DFT results

Q: What does HSE06 give for Si-site vanadium in zinc blende Si0.5Ge0.5 (1/27 substitution)?
A: The calculated largest energy gap near the Fermi level is 0.889 eV.
In experiments on Si0.5Ge0.5 (alloy, amorphous), the optical gap is 1.45 eV (film, hydrogenated a-Si,Ge:H, about 50 at.% Ge, glow discharge, Tauc plot).

Q: What does r²SCAN give for Sb substituting for Te in a sheet of TaWS3Te (1 in 6) (remark: doubtful)?
A: The WF is 5.77 eV.

Q: What does PBEsol give for Mg substituting for Mn in MnFeRh4Al2 (space group P4/mmm) (1 in 4)?
A: The substitutional energy is -0.80 eV.

Task: estimate the evGW0@r²SCAN result for Sb-site Bi (Bi_Sb) in ullmannite-type IrSbSe (1/8 substitution).
Answer: calculated largest energy gap near the Fermi level 1.512 eV and calculated HOMO-LUMO energy gap ΔEHL 1.512 eV

Q: What does HSE06+D3 give for a neutral O interstitial defect (O_i) in ordered W0.5Mo0.5SSe (space group #187) (36-atom simulation cell) (remark: doubtful: the cells may differ in a second way, such as a distortion that only some of them made, so their differences needn't come from the stated change)?
A: The largest host-atom relaxation distance is 1.703 Å.

Task: estimate the LDA result for Mg3N2 (trimagnesium dinitride) (space group #194) (remark: doubtful: it includes the strain energy of another functional's geometry).
Answer: formation energy -0.82 eV per atom
As measured, Mg3N2 (Ia-3) has a formation enthalpy of -461.2 kJ/mol (298 K).

Task: estimate the PBEsol result for LiAlSe2 (space group I-42d).
Answer: ε(0) 7.4

Task: estimate the PET-OMAD-S (machine-learned potential) result for Rh4As4Te3Se (space group R3).
Answer: polycrystalline transverse sound velocity 2.826 km s⁻¹ and Debye temperature ΘD from the average sound velocity 350.9 K

Task: estimate the PBEsol result for Zr-site Hf (Hf_Zr) in RhZr4Ge (space group #97) (1/16 substitution).
Answer: N(E) within ~0.4 eV of EF 0.975 states/eV per atom

Task: estimate the r²SCAN+SOC result for vanadium-site Cu (Cu_V) in L12 Rh3V (1/8 substitution).
Answer: N(E) within ~0.4 eV of EF 0.775 states/eV per atom

Q: What does PBEsol give for In-site Pb (Pb_In) in tetragonal InKRb2F6 (1/4 substitution)?
A: The total spin magnetic moment of the cell is 1 Bohr magnetons and the highest spin moment of any atom is 0.216 Bohr magnetons.

Task: estimate the HISS result for the (0 0 1) surface plane of Rh2Ru (space group #139) (film thickness 22.7 Å) (remark: doubtful: it includes the strain energy of another functional's geometry).
Answer: surface energy σ 2.65 J m⁻²

Task: estimate the SCAN+rVV10 result for the (11-20) surface plane of ordered In0.25Al0.75P0.5Sb0.5 (space group #156) (film thickness 6.3 Å) (remark: doubtful: it includes the strain energy of another functional's geometry).
Answer: surface energy σ 0.74 J m⁻²

Q: What does PBEsol give for the (0 1 0) surface plane of AlAu4 (space group #65) (film thickness 4.9 Å)?
A: The surface energy σ is 1.08 J m⁻².

Q: What does HSE12s give for Pt-site Zn (Zn_Pt) (5-fold site) in GaPt2CaSi (space group #67) (1/12 substitution) (remark: doubtful: the cells may differ in a second way, such as a distortion that only some of them made, so their differences needn't come from the stated change)?
A: The N(E) within ~0.4 eV of EF is 0.345 states/eV per atom.

Task: estimate the r²SCAN result for NiCo4Fe5 (space group #83).
Answer: net magnetic moment μ 2.33 μB per atom
Measurements on NiCo4Fe5 (alloy, Im-3m) find a saturation moment per atom of 2.126 μB (300 K, VSM saturation at room temperature).

Task: estimate the PBEsol result for In substituting for Y in YSc4O (space group Cmcm) (1 in 4) (remark: doubtful: it relaxed to a cell whose proportions differ from the given one's by over 8%).
Answer: N(E) within ~0.4 eV of EF 1.094 states/eV per atom

Q: What does PBEsol give for the (0 1 0) surface plane of Ni5As2 (space group #72) (film thickness 11.2 Å)?
A: The N(E) within ~0.2 eV of EF is 0.680 states/eV per atom.

Task: estimate the OFR2 result for Zn-site Cu (Cu_Zn) (next to 4 S) in ordered Cd0.5Zn0.5S0.5Se0.5 (space group #115) (1/8 substitution).
Answer: total spin magnetic moment of the cell 0.989 Bohr magnetons and highest spin moment of any atom 0.347 Bohr magnetons

Q: What does HSEsol give for K-site Ba (Ba_K) (8-fold site) in ZnK3F6 (space group #87) (1/9 substitution)?
A: The N(E) within ~0.4 eV of EF is 0.374 states/eV per atom.

Q: What does DSH give for a neutral vacant In site (Va_In) (site 4 of 7) in ordered In0.875Al0.125P0.875As0.125 (space group #6) (32-atom simulation cell) (remark: doubtful: the step to a band edge, which was taken from another method's bands, may not hold here)?
A: The calculated HOMO-LUMO energy gap ΔEHL is 0.000 eV.

Q: What does HSE06 give for Si substituting for Al (site 2 of 5) in Ga3Al5P5As3 (space group Cm) (20% Si) (remark: doubtful)?
A: The calculated largest energy gap near the Fermi level is 1.237 eV.

Task: estimate the HISS+SOC result for the (0 1 0) surface plane of CdRb2SbH (space group #11) (film thickness 4.7 Å).
Answer: calculated bandgap 1.72 eV

Q: What does mBEEF give for ordered Ge2.5Si1.5C (space group #44)?
A: The calculated bandgap is 0.00 eV.

Q: What does HSE06 give for a (0001) slab of CuPt2 (roughly 13 Å in thickness, outermost Pt sites occupied by Pd) (remark: doubtful)?
A: The N(E) within ~0.2 eV of EF is 0.627 states/eV per atom.

Task: estimate the r²SCAN result for the (11-20) surface plane of AlNiPdHf (space group #187) (film thickness 10.4 Å).
Answer: surface energy σ 2.06 J m⁻²

Task: estimate the r²SCAN result for Ag3RbCs2As2 (space group #166).
Answer: volume 32.8 A^3/atom

Q: What does PBEsol give for the (010) surface of ZnInGeAs3 (space group Cm) (4.1 Å film)?
A: The surface energy σ is 0.49 J m⁻².

Task: estimate the PBEsol result for Mg-site Mn (Mn_Mg) in Ga3AuPd2Mg3 (space group #189) (1/9 substitution).
Answer: substitutional energy 1.15 eV

Q: What does r²SCAN give for Ge-site Sn (Sn_Ge) in InCuGeO4 (space group #9) (1/4 substitution)?
A: The length of lattice vector a is 6.597 Å, the unit cell dimension b is 10.36 Å, the unit-cell edge length c is 6.310 Å, the ⟨dNN⟩ (dopant site, 4-fold coordination) is 1.980 Å and the relative change in volume per atom is 1.326 %.

Q: What does optB88-vdW give for a neutral Ge antisite on the Zn site (Ge_Zn) in ZnMgSrGe2 (space group #119) (25-atom simulation cell)?
A: The N(E) within ~0.4 eV of EF is 0.350 states/eV per atom.

Q: What does r²SCAN give for the (0 1 0) surface plane of Zr2Sc2O7 (space group #12) (film thickness 4.4 Å)?
A: The ionization potential is 6.26 eV.